DFT results

With GFN1-xTB (tight binding), we obtain for rhombohedral In4NPAs2 (R3m) an atomic volume of 24.5 Å³/atom.
Calculations on chalcopyrite MgSiN2 (uniaxial strain ε = -2.25% along [110]) with PET-MAD-S 1.6 (machine-learned potential) yield an atomic volume of 10.5 Å³/atom.
With LDA, we obtain for hexagonal Mo3InTe3 (P63/m) an atomic volume of 23.8 Å³/atom.
With PBE, we obtain for LaSi2TaO8 (I-4m2) (at 7.5 GPa) an atomic volume of 11.6 Å³/atom.
Calculations on orthorhombic TiTaSi4 (Amm2) (uniaxial strain ε = +0.5% along [010]) with PBEsol yield an atomic volume of 14.3 Å³/atom.
In experiments on K2PtI6 (P4/mnc), the volume is 37.90 Å³/atom (diffraction). With PBEsol, we obtain for cubic K2PtI6 (Fm-3m) an atomic volume of 37.5 Å³/atom.
As measured, Rh (Fm-3m) has a volume of 13.75 Å³/atom (diffraction). Calculations on hexagonal close-packed Rh with LDA yield an atomic volume of 13.3 Å³/atom.
With PBEsol, we obtain for PbSnSbCl (R3m) (+1% biaxial strain in the (0001) plane) an atomic volume of 29.8 Å³/atom.
As measured, Bi2Se3 (R-3m) has a volume of 28.38 Å³/atom (diffraction). Calculations on rhombohedral Bi2Se3 (R-3m) with PET-OMat-S+D3(BJ) (machine-learned potential) yield an atomic volume of 28.4 Å³/atom.
With SevenNet-l3i5 (machine-learned potential), we obtain for tetragonal MgMnSe2 (P-4m2) (under an applied pressure of 0.5 GPa) an atomic volume of 26.2 Å³/atom.
Calculations on tetragonal DyCuMnSn2 (P4/nmm) with PBE yield an atomic volume of 21.2 Å³/atom.
Calculations on orthorhombic FeVAs2 (Pmn21) with MACE-MPA-0 (machine-learned potential) yield an atomic volume of 14.5 Å³/atom.
Calculations on tetragonal Ag2ClF (P4/mmm) with SevenNet-l3i5 (machine-learned potential) yield an atomic volume of 19.1 Å³/atom.
With PET-OMat-S (machine-learned potential), we obtain for orthorhombic Zr5CrN6 (Pmmm) an atomic volume of 11.7 Å³/atom.
In the lab, unstrained CuAlO2 (P63/mmc) shows a volume of 9.99 Å³/atom (diffraction). With PBEsol, we obtain for 2H delafossite CuAlO2 (+1.2% isotropic strain within the (0001) plane) an atomic volume of 10.1 Å³/atom.
Calculations on rhombohedral Cd5SeTe4 (R3m) with PET-OMAD-S (machine-learned potential) yield an atomic volume of 33.0 Å³/atom.